Calculated properties

[PET-OMAD-S (machine-learned potential)] C2SiZr [R3m, no. 160], (11-20) facet, 5.0-Å-thick slab: surface energy = 1.58 J/m²
[PBE+D3] As3GaIn2 [Imm2, no. 44], (100) facet, 6.3-Å-thick slab (remark: doubtful: it includes the strain energy of another functional's geometry): surface energy = 0.67 J/m²
[LDA] zirconium nitride (ZrN), (10-10)-oriented film, approximately 8 Å thick: density of states within about 0.2 eV of the Fermi level = 0.391 states/eV per atom
[PBEsol] AsIZn2 [P3m1, no. 156] (remark: doubtful: the gap is so narrow that the bands may be inverted): hole mass (harmonic mean over directions) = 0.134 m_e
[LDA] BaTiO3 [Amm2]: volume = 12.5 Å³ per atom [lab value: volume = 12.85 Å³/atom (diffraction)]
[PBEsol] AlAs3Ga2 [Cmc2_1, no. 36]: mean electron effective mass = 0.06 electron masses
[PBE0@PBE] aluminum nitride (AlN) [Fm-3m, no. 225], (001) facet, 6.1-Å-thick slab: computed band gap = 5.03 eV [lab value: bulk AlN (wurtzite, P63mc): band gap = 6.2 eV (300 K, direct)]
[HSE06@PBE] MgCdS2 [P3m1], (11-20) surface, 8.1 Å film: computed band gap = 3.46 eV
[r2SCAN] LaCo2B2 [I4/mmm]: density of states within about 0.2 eV of the Fermi level = 0.394 states/eV per atom
[LDA] MgZnSe2 [P63mc], (10-10) surface, 3.6 Å film: computed smallest direct gap = 2.295 eV
[PBEsol] CaLi2Nb2O7 [Cmcm, no. 63]: volume = 11.4 Å³ per atom
[r2SCAN+D3(BJ)] gallium(II) sulfide (GaS) [R-3m, no. 166], C_Ga defect, with 7.14% carbon: lattice constant a = 3.559 Å, lattice constant c = 22.98 Å, mean distance from the doped site to its 4 nearest neighbours = 2.012 Å, change in volume per atom = -2.584 %
[PBEsol] CoAg [P-6m2]: volume = 13.8 Å³ per atom
[PBE] BaCuO3Sr [Pmmn, no. 59]: lattice constant a = 3.686 Å, lattice constant b = 4.082 Å, lattice constant c = 12.92 Å, density = 5.748 g/cm³, mean distance to the nearest neighbour = 2.171 Å, shortest distance between two atoms = 1.932 Å
[r2SCAN+D3(BJ)-ATM] HfN6Ti3Zr2 [Cm, no. 8], S_N defect (next to 1 Hf, 3 Ti and 2 Zr), with 8.33% sulfur: density of states within about 0.4 eV of the Fermi level = 0.366 states/eV per atom
[PET-OMat-S (machine-learned potential)] AsLi4P3Se8 [Cm, no. 8]: shear modulus (Hill average) = 13.57 GPa, Young's modulus (Hill average) = 32.65 GPa, highest zone-centre vibration of the computed cell = 393.6 cm⁻¹, energy of mixing from LiAsSe2 and LiPSe2 in the C2/m structure = 0.587 meV/atom, Poisson's ratio (Hill average) = 0.203, longitudinal speed of sound in a polycrystal = 3.046 km/s
[r2SCAN] TiTaSi4 [F222], Mo substituting for Ti, 1 in 6: density of states within about 0.4 eV of the Fermi level = 0.295 states/eV per atom
[SevenNet-l3i5 (machine-learned potential)] YAs [I4/mmm]: volume = 24.9 Å³ per atom [lab value: YAs (Fm-3m): volume = 24.21 Å³/atom (diffraction)]
[PBE] B20 GeRu, (001) facet, 7.3-Å-thick slab: mean distance to the nearest neighbour = 2.485 Å, distance between the film's outermost nuclei = 5.791 Å, shortest distance between two atoms = 2.473 Å
[GLLB-SC] BeSTeZn [Cm, no. 8], (010) facet, 5.8-Å-thick slab: computed smallest direct gap = 3.173 eV
[HSE06@PBE] GeO4Si [I-4, no. 82], neutral V_O defect, 30-atom supercell: computed widest gap near the Fermi level = 5.810 eV, computed gap between filled and empty levels = 5.810 eV
[WC] zinc-blende gallium arsenide [F-43m, no. 216], (110) facet, 16.1-Å-thick slab: ionization potential = 4.83 eV [lab value: ionisation energy = 5.47 eV (single crystal, (110) face, cleaved surface, photoelectric yield spectra)]
[PBE] AlAs3GaIn [P3m1, no. 156], Si_Al defect, with 25% silicon (remark: doubtful): net spin moment of the cell = 0.015 μB, largest spin moment on one atom = 0.001 μB
[PBEsol] CaBe2Ge2-type Ni2P2Th: volume = 14.7 Å³ per atom
[PBE0@PBE] Cd3HgTe4 [Pm, no. 6], neutral Cd_Hg defect, 32-atom supercell: computed widest gap near the Fermi level = 1.964 eV, computed gap between filled and empty levels = 1.964 eV [lab value: Cd0.75Hg0.25Te (alloy, F-43m): optical gap = 1.15 eV (film, electrodeposited as x = 0.72, annealed at 300 C with Hg loss, optical absorption)]
[PBEsol] Ba2LaO6Ta [C2/m, no. 12], (010) facet, 12.1-Å-thick slab: surface energy = 1.08 J/m²
[PBE] TiMo5 [P2/m]: shortest distance between two atoms = 2.691 Å
[HSEsol] orthorhombic stannous fluoride, (001) facet, 12.3-Å-thick slab: computed smallest direct gap = 5.068 eV
[PBE] ZrTa2C3 [Immm], neutral Zr vacancy, 30-atom cell: density of states within about 0.4 eV of the Fermi level = 0.254 states/eV per atom
[PBE0] N3NaSi2 [Cm, no. 8], neutral V_N defect (3-fold site), 36-atom supercell (remark: doubtful): computed widest gap near the Fermi level = 2.337 eV
[PBEsol+D3(BJ)] CdMg3O6Zn2 [Cm, no. 8]: computed widest gap near the Fermi level = 1.329 eV, computed gap between filled and empty levels = 1.329 eV
[WC] L12 Fe3Pd [Pm-3m, no. 221]: net magnetic moment = 2.12 μB per atom